formula, symmetry, case, measured, method, result
InGa3N4, Pm, -, "In0.25Ga0.75N (alloy, wurtzite, P63mc): band gap 2.71 eV (film, spectroscopic ellipsometry)", PBE, computed band gap 1.07 eV
K4SbTaO6, P3, -, -, r2SCAN, computed band gap 3.52 eV
TaPbSe2S2, -, 2D sheet, -, PET-OMat-S (machine-learned potential), formation energy from the elements -0.55 eV per atom
SrNi2In3, P6/mmm, -, -, PBE, highest spin magnetic moment among all atomic sites 0.000 μB
In2Sb2Se3Te3, Imm2, -, -, r2SCAN, first-shell Te bond distance (max.) 3.316 angstrom
Zr2TiNiSi4, Pm, "biaxial ε∥ = -4.5%, (100) plane", -, PBE, "electronic density of states near the Fermi level (within about 0.2 eV) 0.529 states/eV per atom; E_strained − E_unstrained 48.51 meV atom⁻¹; average in-plane normal stress (+ tensile, − compressive) -11.83 GPa"
Pb2MoO5, C2/m, -, "band gap 4.25 eV (single crystal, optical absorption edge)", HSE06@PBE, computed band gap 3.86 eV
Ta5AlSiC3, R3m, -, -, vdW-DF-C09, electronic density of states near the Fermi level (within about 0.2 eV) 0.342 states/eV per atom